Computed values

Compound & Space group & System & Functional & Remark & Result & measured \\
\hline
Hf6CN2 & P-31m & - & DFT-r2SCAN & - & ω_p,mid/ω_p,max (principal values) 1; integrated solar absorptance A_sol of an optically flat surface 53 %; luminous transmittance in daylight (10 nm film) 33 %; plasmonic FOM (−Re ε/Im ε) at 633 nm 0.00; reflectance at 633 nm 40 %; reflectivity difference ΔR between polarisations at λ = 633 nm 0 points & - \\
La3Li4Sb4 & Immm & - & r2SCAN+rVV10 & - & theoretical band gap 0.0 eV & - \\
TlRb2SbBr6 & Fm-3m & - & r2SCAN+rVV10 & - & net magnetization 0.0 μ_B/atom & - \\
HgCu2SiSeS3 & Cm & - & DFT-r2SCAN & - & lattice thermal conductivity along the a axis at room temperature from the Boltzmann transport equation with r2SCAN 1.57 W m⁻¹ K⁻¹; κ_lat,b (300 K, BTE, r2SCAN) 1.42 W m⁻¹ K⁻¹; κ_L along c at room temperature (r2SCAN-BTE) 1.13 W m⁻¹ K⁻¹; phonon mean free path at 50% cumulative lattice thermal conductivity at room temperature (BTE, r2SCAN) 42.6 nm; lattice contribution to the thermal conductivity at room temperature (directional average, single isotope per element, r2SCAN + BTE) 1.28 W m⁻¹ K⁻¹; Γ_4ph/Γ_total of heat-carrying phonons at room temperature (r2SCAN, BTE) 25.6 % & - \\
Pb(OH)Cl & Pnma & - & DFT-HSE06 & - & theoretical minimum direct band gap 4.51 eV & - \\
YNa5O4 & Immm & - & Boltzmann equation in r2SCAN & - & off-diagonal share of the lattice thermal conductivity at room temperature from r2SCAN Boltzmann transport 9.03 %; κ_L anisotropy (max/min) at room temperature from the r²SCAN phonon BTE 2.07; smallest principal value of the lattice thermal conductivity tensor at room temperature from the Boltzmann transport equation with r²SCAN 3.38 W m⁻¹ K⁻¹; r2SCAN average phonon linewidth-to-frequency ratio at room temperature 3.4 %; average lattice thermal conductivity at room temperature from the Boltzmann transport equation with r2SCAN 4.63 W m⁻¹ K⁻¹ & - \\
TiLaOSe2 & C2/m & - & DFT-r2SCAN & - & theoretical band gap 0.5 eV & - \\
molybdenum digermanide (MoGe2) & Pnma & (001) surface & r2SCAN+rVV10 & - & work function Φ 4.8 eV & - \\
Cr2PrSi2C & P4/mmm & - & r2SCAN, for the best-conducting or the mean polarisation & above a zero of ε1 at 0.53 eV that is too damped to count & lowest plasmon energy ħω_p (highest-conductivity or averaged polarization) 16.96 eV & - \\
orthorhombic cadmium metastannate & - & - & perturbation theory (r2SCAN) & - & high-frequency dielectric constant used as input to AMSET 4.6 & - \\
MoZrO5 & C2/c & (110) surface & DFT-r2SCAN & - & γ_surf 0.5 J m⁻² & - \\
Be2Sn2AsP3 & C2 & (201) surface & r2SCAN+rVV10 & - & γ_surf 1.2 J m⁻² & - \\
SnGa2MgN4 & Pc & - & DFT-HSE06 & - & theoretical band gap 2.6 eV & - \\
Ti2LiS4 & C2/m & - & DFT-r2SCAN & - & net magnetization 0.0 μ_B/atom & - \\
Mn2ZnSe4 & Fd-3m & - & DFT-r2SCAN & - & enthalpy of formation -0.8 eV atom⁻¹ & - \\
zirconium silicate (ZrSiO4) & I41/amd & - & DFT-HSE06 & - & enthalpy of formation -3.3 eV atom⁻¹ & formation enthalpy -2024 kJ/mol (298 K, NIST-JANAF thermochemical tables) \\
magnesium dimolybdate (MgMo2O7) & P2/c & - & r2SCAN+U & - & shear modulus G 19 GPa; Young's modulus of elasticity 49 GPa & - \\
W4NbSi10 & I4/mmm & - & DFT-r2SCAN & - & bulk elastic modulus 223 GPa & - \\
double perovskite lanthanum zinc titanate & - & - & DFT-r2SCAN & - & volume 12 Å^3/atom & volume 12.33 Å³/atom (diffraction) \\
ZnIn2SnP4 & I-4 & - & DFT-r2SCAN & - & net magnetization 0.0 μ_B/atom & - \\
ZnHPO4·H2O & P-1 & - & r2SCAN+rVV10 & - & volumetric mass density 3.18 g/cm³; energy above the convex hull of competing phases -1 meV atom⁻¹; atomization energy per atom 4.37 eV atom⁻¹ & - \\
Pt3Rh13 & Amm2 & wavelength: 532, thickness: 10 & DFT-PBEsol & - & yellowness (b*) 4; C* (CIE L*C*h) 4; integrated solar absorptance A_sol of an optically flat surface 16 %; luminous transmittance in daylight (10 nm film) 11 %; width of the spectral range with hyperbolic behavior 0.00 eV; reflectivity difference ΔR between polarisations at λ = 532 nm 0 points & - \\
In3Nb12Ta & Fm-3 & (211) surface & DFT-r2SCAN & - & work function Φ 4.0 eV & - \\
Zr4SiC2 & Cmcm & - & linear response in r2SCAN & - & electron-phonon coupling constant λ 0.44 & - \\
Ru2EuCP & Cmcm & - & DFT-r2SCAN & - & bulk elastic modulus 179 GPa & - \\
Zr10C9 & C2/c & - & DFT-r2SCAN & - & shear modulus G 158 GPa; Young's modulus of elasticity 377 GPa & - \\
Bi3Dy4Te & I4/mmm & - & DFT-r2SCAN & - & intrinsic resistivity at 300 K 25 μΩ-cm & - \\
Bi2ZnCa & I4/mmm & - & r2SCAN, for the best-conducting or the mean polarisation & above a zero of ε1 at 1.55 eV that is too damped to count & lowest plasmon energy ħω_p (highest-conductivity or averaged polarization) 13.52 eV & - \\
hexagonal Pd2Ge & P-62m & (11-21) surface & DFT-r2SCAN & - & γ_surf 1.3 J m⁻² & - \\
Zn3Ba2As2O2 & I4/mmm & - & DFT-r2SCAN & - & shear modulus G 43 GPa; Young's modulus of elasticity 108 GPa & - \\
double perovskite IrLa2LiO6 & - & - & DFT-r2SCAN & - & net magnetization 0.0 μ_B/atom & - \\
AlGaAu2O4 & P-3m1 & temperature: 300, mass of: Au, mass: 107.9 & Boltzmann equation in r2SCAN, with Au's mass set to 107.9 & - & Tr(κ_ph)/3 at room temperature from the phonon Boltzmann equation at the r2SCAN level, with one atomic species assigned a different mass 26.45 W m⁻¹ K⁻¹; phonon thermal conductivity κ_ph in the highest-κ direction at room temperature, from the Boltzmann equation with r2SCAN and a modified mass for one element 26.46 W m⁻¹ K⁻¹; r2SCAN BTE phonon thermal conductivity κ_ph in the direction of poorest heat conduction at room temperature, with one element assigned a different mass 26.44 W m⁻¹ K⁻¹; lattice thermal conductivity anisotropy κ_max/κ_min at room temperature with one element's mass changed (BTE, r2SCAN) 1.00; r2SCAN BTE isotope-pure κ_ph at room temperature, averaged over directions, with one element assigned a different mass 26.59 W m⁻¹ K⁻¹; r²SCAN BTE mode-averaged phonon linewidth normalized by frequency at room temperature with mass substitution on one element 1.10 % & - \\